Task: estimate the r2SCAN+rVV10 result for LiAcPuTe3 (P21/m).
Answer: V/N 33 Å³/atom

Q: What does DFT (r2SCAN) give for Zr₂IrGe (#11)?
A: The V/N is 19 Å³/atom.

Q: What does DFT (r2SCAN) give for LaPd₄Zn₆ (#187)?
A: The V/N is 17 Å³/atom.

Task: estimate the DFT (r2SCAN) result for Ba3GaO5 (I4/mcm).
Answer: V/N 17 Å³/atom

Experiment gives MoSi2 (I4/mmm) a volume of 13.42 Å³/atom (diffraction).
Task: estimate the DFT (r2SCAN) result for tetragonal MoSi₂.
Answer: V/N 13 Å³/atom

Experiment gives Np3Te4 (I-43d) a volume of 29.71 Å³/atom (diffraction).
Q: What does r2SCAN+rVV10 give for Np3Te4 (I-43d)?
A: The V/N is 30 Å³/atom.

Task: estimate the DFT (r2SCAN) result for Li₂TlAgCl₆ (#146).
Answer: V/N 22 Å³/atom

Q: What does r2SCAN+U give for CoCrO₄H₂ (#164)?
A: The V/N is 8 Å³/atom.

Task: estimate the DFT (r2SCAN) result for La2Ni4AgGe3 (P-4m2).
Answer: V/N 17 Å³/atom

In experiments on Mg5Ga2 (Ibam), the volume is 20.68 Å³/atom (diffraction).
Task: estimate the DFT (r2SCAN) result for Mg₅Ga₂ (#72).
Answer: V/N 20 Å³/atom

Q: What does DFT (r2SCAN) give for Sr₂PtRuO₆ (#12)?
A: The V/N is 12 Å³/atom.

Task: estimate the r2SCAN+rVV10 result for RaHfS₃ (#221).
Answer: V/N 25 Å³/atom

Q: What does DFT (r2SCAN) give for Ir₂Ta₉S₆ (#189)?
A: The V/N is 19 Å³/atom.

Task: estimate the r2SCAN+U result for LiMn₃(HPO₄)₂(PO₄) (#15).
Answer: V/N 11 Å³/atom

Task: estimate the DFT (r2SCAN) result for Ba2Ag3Zn4Sn (P-4m2).
Answer: V/N 24 Å³/atom

Task: estimate the DFT (r2SCAN) result for Ca₈MgAg₂ (#71).
Answer: V/N 36 Å³/atom

Task: estimate the DFT (r2SCAN) result for Y₂MnSi₂ (#12).
Answer: V/N 20 Å³/atom

When LiZnPO4 (R3) is measured, the volume is 11.61 Å³/atom (293 K, diffraction).
Task: estimate the DFT (r2SCAN) result for LiZnPO4 (R3).
Answer: V/N 12 Å³/atom

Task: estimate the DFT (r2SCAN) result for Hf₂VMn₃ (#166).
Answer: V/N 16 Å³/atom

Task: estimate the r2SCAN+U result for CaCu3Mn2Ru2O12 (C2/m).
Answer: V/N 10 Å³/atom

Q: What does DFT (r2SCAN) give for NaCa₂TcH₆ (#225)?
A: The V/N is 11 Å³/atom.

Q: What does r2SCAN+U give for BaBi₃Fe₃TiO₁₂ (#146)?
A: The V/N is 13 Å³/atom.

Task: estimate the DFT (r2SCAN) result for CaNb₂Al₄ (#139).
Answer: V/N 19 Å³/atom

Task: estimate the DFT (r2SCAN) result for Hf2NiAu3 (P4mm).
Answer: V/N 17 Å³/atom